Computed values

Within r²SCAN+rVV10, CuPdS₄ [P2/m] is found to have a volume of 16.9 Å³ per atom. Ba₂CuO₃ [Immm] was studied in r²SCAN+rVV10, where its volume equals 16.8 Å³ per atom. Within r²SCAN+rVV10, Cs₂Se₆ThU [Fm3̄m] is found to have a volume of 33.8 Å³ per atom. Within r²SCAN+rVV10, OsO2F [P21/c] is found to have a volume of 11.3 Å³ per atom. Within DFT (r2SCAN), LiCuF4 [I4/mcm] is found to have a volume of 10.4 Å³ per atom. Np2Se3S2 [P42/mcm] was studied in DFT (r2SCAN), where its volume equals 22.3 Å³ per atom. NaCu3Co4O12 [Im-3] was studied in DFT (r2SCAN), where its volume equals 8.7 Å³ per atom. Experiment gives KLaS2 (R-3m) a volume of 28.79 Å³/atom (300 K, diffraction). potassium lanthanum sulfide [R3̄m] was studied in DFT-PBE, where its volume equals 29.5 Å³ per atom. AuCrTe₂ [R3̄m] was studied in DFT (r2SCAN), where its volume equals 28.4 Å³ per atom. BaTl [Pm-3m] was studied in DFT (r2SCAN), where its volume equals 39.5 Å³ per atom. KSb(PO4)2 [R-3] was studied in DFT (r2SCAN), where its volume equals 14.0 Å³ per atom. Within DFT (r2SCAN), AsFeTe [P2₁/c] is found to have a volume of 18.0 Å³ per atom. Within r²SCAN+U, FeMg₂O₆W [P1] is found to have a volume of 11.0 Å³ per atom. Within r²SCAN+U, Cr5F12 [C2/m] is found to have a volume of 14.7 Å³ per atom. Co₂LiSn [Fm3̄m] was studied in DFT (r2SCAN), where its volume equals 13.5 Å³ per atom. BaCaH₅Rh [P4/nmm] was studied in DFT (r2SCAN), where its volume equals 13.9 Å³ per atom.